First-principles data

| Formula | Space group | Functional | Volume [Å³/atom] | lab value |
|---|---|---|---|---|
| In₂NbS₂ | R3m | LDA | 21 | - |
| YbRh2Ge2 | I4/mmm | r2SCAN | 18 | - |
| O₄PaTl | I4₁/a | r2SCAN | 13 | - |
| Ge₂I₂Te | P3̄m1 | r²SCAN+rVV10 | 32 | - |
| CuOSbTh | P4/nmm | r2SCAN | 19 | - |
| F₄KSeTa | Cc | r²SCAN+rVV10 | 20 | - |
| LuTiO3Br | C2/m | r2SCAN | 15 | - |
| NaTlSe2 | I-42d | r2SCAN | 32 | - |
| lithium zinc antimonide | F4̄3m | HSE06 | 21 | - |
| Br₄Li₂Mg | Pmn2₁ | r2SCAN | 29 | - |
| Li2CaTiO4 | P3121 | r2SCAN | 12 | - |
| Nb₂Sn | I4/mmm | r2SCAN | 19 | - |
| CdSbSe2I | R3m | r2SCAN | 30 | - |
| CNb₂S MAX phase | - | r2SCAN | 14 | - |
| AlSbO3 | R-3 | r²SCAN+D4 | 14 | - |
| cesium auride oxide | R3̄ | r²SCAN+rVV10 | 37 | Cs3AuO (P63/mmc): volume 37.49 Å³/atom (diffraction) |
| double perovskite F₆K₂LiSc | - | r2SCAN | 13 | - |
| CeNi2Zn | Fm-3m | PBEsol | 16 | CeNi2Zn (P63/mmc): volume 15.09 Å³/atom (293 K, diffraction) |
| BiLiTe₂ | R3̄m | r²SCAN+D4 | 29 | - |
| As₄CaY₄ | I4/mmm | r2SCAN | 27 | - |
| NaMoO3F | P21/m | r2SCAN | 13 | - |
| GeSeTe₃Zr | P2₁/m | r2SCAN | 31 | - |
| F₅LuMg | C2/c | r2SCAN | 14 | - |
| Li6MgO4 | R-3m | r2SCAN | 8 | - |